First-principles data

Q: What does PBE give for SnWS3Se [Ima2]?
A: The density of states within about 0.4 eV of the Fermi level is 0.384 states/eV per atom.

Q: What does SevenNet-l3i5 (machine-learned potential) give for ordered Hf0.5Zr0.5O2 [I41/a, no. 88] (-1% [001] uniaxial strain)?
A: The volume is 11.4 Å³/atom.

Task: estimate the r2SCAN result for NaMgBi [P4/nmm, no. 129].
Answer: elastic constant C33 48.27 GPa, elastic constant C44 12.52 GPa, Poisson's ratio (Hill average) 0.253, longitudinal speed of sound in a polycrystal 3.101 km/s, transverse speed of sound in a polycrystal 1.784 km/s and elastic Debye temperature 192.3 K

Task: estimate the AM05 result for PtCuOSe [R3m, no. 160] ((10-10)-plane biaxial strain: -1.5%).
Answer: density of states within about 0.2 eV of the Fermi level 0.594 states/eV per atom

Q: What does PBE give for Hg2PBr [P3m1, no. 156]?
A: The formation energy is 0.02 eV/atom.

Q: What does r2SCAN give for VMoN2 [P-3m1, no. 164] (+3% [0001] uniaxial strain)?
A: The mean transverse strain is -0.685 %.

Q: What does PBEsol give for strontium zirconate [P4mm, no. 99] (remark: doubtful: it includes the strain energy of another functional's geometry)?
A: The energy relative to the Pm-3m structure is -5.55 meV/atom.

Q: What does SevenNet-l3i5 (machine-learned potential) give for rubidium graphite [P6/mmm, no. 191] (+2% [0001] uniaxial strain)?
A: The volume is 14.4 Å³/atom.

Experimentally, SrTiO3 (perovskite, Pm-3m) has a density of 5.12 g/cm³ (from unit-cell volume).
Q: What does PBE give for strontium titanate [P4mm, no. 99]?
A: The density is 4.978 g/cm³, the mean distance to the nearest neighbour is 2.071 Å, the lattice constant a is 3.923 Å, the lattice constant c is 3.977 Å and the mean distance from the Sr site to its 4 nearest neighbours is 2.708 Å.

Q: What does rVV10 give for Pb2OSe [P-4m2, no. 115]?
A: The lowest optical phonon at the zone centre (negative if imaginary) is -152.7 cm⁻¹.

In the lab, LaB6 (Pm-3m) shows a C11 of 453 GPa, a C12 of 18 GPa (single crystal, 200 K, ultrasonic) and a C44 of 90.1 GPa (single crystal, 300 K, sound velocity).
Task: estimate the PET-OMAD-S (machine-learned potential) result for lanthanum hexaboride [Pm-3m, no. 221].
Answer: elastic constant C11 277.0 GPa, elastic constant C12 156.5 GPa and elastic constant C44 -193.6 GPa

Task: estimate the PBEsol result for TiNbO4 [Pmn21].
Answer: density of states within about 0.4 eV of the Fermi level 0.423 states/eV per atom

Q: What does PBE+D3 give for CsH2SbO4 [P21, no. 4] ((001)-plane biaxial strain: -2.25%) (remark: doubtful)?
A: The hole mass (harmonic mean over directions) is 7.357 m_e.

Measurements on HfSiO4 (I41/amd) find a formation enthalpy of -2050 kJ/mol, or -3.542 eV/atom (powder, 298 K, drop solution calorimetry).
Q: What does r2SCAN give for hafnium silicate [Cmmm, no. 65]?
A: The formation energy is -3.23 eV/atom.

Q: What does r2SCAN give for InGa3Al4N8 [Cm, no. 8] (+1% [001] uniaxial strain)?
A: The mean electron effective mass is 0.25 m_e.

Q: What does PBEsol give for LaBiV2O8 [I-4m2, no. 119]?
A: The volume is 14.6 Å³/atom.